DFT results

Q: What does r2SCAN meta-GGA give for Asᵢ (q = 0) in In₃GaAs₄ [Pm] (calculated in a cell of 32 atoms)?
A: The theoretical largest eigenvalue gap in the neighborhood of the Fermi level is 0.215 eV and the theoretical energy gap between occupied and unoccupied states is 0.215 eV.
Experimentally, undoped In0.75Ga0.25As (alloy, F-43m) has a band gap of 0.57 eV (12 K, band-to-band photoluminescence peak).

Task: estimate the DFT (PBEsol) result for Sc₃InN₄ [I4/mmm].
Answer: theoretical largest eigenvalue gap in the neighborhood of the Fermi level 0.526 eV and theoretical energy gap between occupied and unoccupied states 0.526 eV

Task: estimate the HSE06 hybrid DFT result for CoC₆N₆H₃ [P-31m].
Answer: theoretical largest eigenvalue gap in the neighborhood of the Fermi level 6.739 eV and theoretical energy gap between occupied and unoccupied states 6.739 eV

Q: What does HISS give for scheelite-type HfGeO₄?
A: The theoretical largest eigenvalue gap in the neighborhood of the Fermi level is 7.248 eV and the theoretical energy gap between occupied and unoccupied states is 7.248 eV.

Task: estimate the r2SCAN+rVV10 result for Zr₂S₃Se [C2/m].
Answer: theoretical largest eigenvalue gap in the neighborhood of the Fermi level 0.922 eV and theoretical energy gap between occupied and unoccupied states 0.922 eV

Task: estimate the optB86b-vdW result for Te_Se (site 1 of 2) in NbSe₂Br₂ [C2/m] (on 1 of 20 sublattice sites).
Answer: theoretical largest eigenvalue gap in the neighborhood of the Fermi level 0.742 eV and theoretical energy gap between occupied and unoccupied states 0.742 eV

Task: estimate the r2SCAN meta-GGA result for Au_Zn in LiNbO3-type ZnGeO₃ (on 1 of 8 sublattice sites).
Answer: theoretical largest eigenvalue gap in the neighborhood of the Fermi level 0.735 eV and theoretical energy gap between occupied and unoccupied states 0.735 eV

Task: estimate the DFT-LDA result for Pb₂SSe [Cm].
Answer: theoretical largest eigenvalue gap in the neighborhood of the Fermi level 0.275 eV and theoretical energy gap between occupied and unoccupied states 0.275 eV
Experimentally, PbS0.5Se0.5 (alloy, Fm-3m) has a band gap of 0.33 eV (300 K).

Task: estimate the DFT (PBEsol) result for Au substituting for Sn in ilmenite-type ZnSnO3 [R-3] (1 in 8) (remark: doubtful).
Answer: theoretical largest eigenvalue gap in the neighborhood of the Fermi level 0.885 eV
In the lab, undoped ZnSnO3 (R-3) shows a band gap of 3.7 eV (powder, optical absorption).

Task: estimate the HSE06 hybrid DFT result for LiFeTi2O6 [R3] (remark: not the ground state).
Answer: theoretical largest eigenvalue gap in the neighborhood of the Fermi level 3.666 eV, theoretical energy gap between occupied and unoccupied states 3.666 eV and largest local spin magnetic moment μ_spin 4.161 μB

Q: What does r2SCAN meta-GGA give for Pb5S3Se2 [C2/m]?
A: The theoretical largest eigenvalue gap in the neighborhood of the Fermi level is 0.556 eV and the theoretical energy gap between occupied and unoccupied states is 0.556 eV.

Task: estimate the HSE06 hybrid DFT result for Bi substituting for Sn in a sheet of Sn2GeS2Se4 (16.7% Bi).
Answer: theoretical largest eigenvalue gap in the neighborhood of the Fermi level 1.083 eV

Task: estimate the HSE06 hybrid DFT result for Vac_S (q = 0) (site 1 of 3) in Cd₃Hg₃S₅Te [Cm] (calculated in a cell of 36 atoms).
Answer: theoretical largest eigenvalue gap in the neighborhood of the Fermi level 1.570 eV and theoretical energy gap between occupied and unoccupied states 1.570 eV

Q: What does WC give for Sb substituting for Si in Ga2SiS [I-42d] (25% Sb)?
A: The theoretical largest eigenvalue gap in the neighborhood of the Fermi level is 0.957 eV and the theoretical energy gap between occupied and unoccupied states is 0.000 eV.

Task: estimate the GFN1-xTB (tight binding) result for S_C (site 2 of 5) in SiC [P3m1] (on 1 of 20 sublattice sites) (remark: doubtful: the cell, or its vacuum, may be too small for this result).
Answer: theoretical largest eigenvalue gap in the neighborhood of the Fermi level 0.759 eV and theoretical energy gap between occupied and unoccupied states 0.622 eV
In experiments on undoped SiC (4H), the band gap is 3.2 eV (approximate value).

Q: What does rMGGAC give for Sn_Sb (next to 3 Al and 1 In) in InGaAl₃Sb₅ [Cm] (10% Sn doping)?
A: The theoretical largest eigenvalue gap in the neighborhood of the Fermi level is 1.336 eV and the theoretical energy gap between occupied and unoccupied states is 0.000 eV.

Q: What does DFT (PBEsol) give for Ba₂MgB₂O₆ [R-3m]?
A: The theoretical largest eigenvalue gap in the neighborhood of the Fermi level is 4.852 eV and the theoretical energy gap between occupied and unoccupied states is 4.852 eV.

Q: What does mTASK give for S_O (5-fold site) in perovskite SrSnO₃ [Pnma] (8.33% S doping)?
A: The theoretical largest eigenvalue gap in the neighborhood of the Fermi level is 2.519 eV and the theoretical energy gap between occupied and unoccupied states is 2.519 eV.
In experiments on SrSnO3 (Pnma), the optical gap is 3.88 eV (298 K, direct allowed transition, undoped, UV-visible absorption).

Task: estimate the HISS result for Vac_Se (q = 0) (site 2 of 4) in a sheet of InGa₃Se₄ (calculated in a cell of 32 atoms).
Answer: theoretical largest eigenvalue gap in the neighborhood of the Fermi level 1.635 eV and theoretical energy gap between occupied and unoccupied states 1.635 eV

Q: What does r2SCAN+rVV10 give for LiBaInCl₆ [P312]?
A: The theoretical largest eigenvalue gap in the neighborhood of the Fermi level is 4.335 eV and the theoretical energy gap between occupied and unoccupied states is 4.335 eV.

Q: What does revPBE0 give for K substituting for Cs in Cs2MoF6 [P-3m1] (1 in 6) (remark: doubtful: the cells may differ in a second way, such as a distortion that only some of them made, so their differences needn't come from the stated change)?
A: The theoretical largest eigenvalue gap in the neighborhood of the Fermi level is 3.826 eV and the theoretical energy gap between occupied and unoccupied states is 3.221 eV.

Q: What does SCAN+rVV10 give for P_Al in Al₂O₃ [Pbcn] (on 1 of 16 sublattice sites)?
A: The theoretical largest eigenvalue gap in the neighborhood of the Fermi level is 4.276 eV and the theoretical energy gap between occupied and unoccupied states is 4.276 eV.
Experiment gives undoped Al2O3 (phase not stated) a band gap of 9.1 eV (single crystal, from linear temperature dependence to 0 K, VUV reflectance).

Q: What does HSE03 give for Ga₇AlP₄As₄ [R3m]?
A: The theoretical largest eigenvalue gap in the neighborhood of the Fermi level is 1.828 eV and the theoretical energy gap between occupied and unoccupied states is 1.828 eV.

Task: estimate the SOGGA11 result for Sr_Ba (q = 0) in BaSrSi [Pnma] (calculated in a cell of 24 atoms).
Answer: theoretical largest eigenvalue gap in the neighborhood of the Fermi level 0.261 eV and theoretical energy gap between occupied and unoccupied states 0.261 eV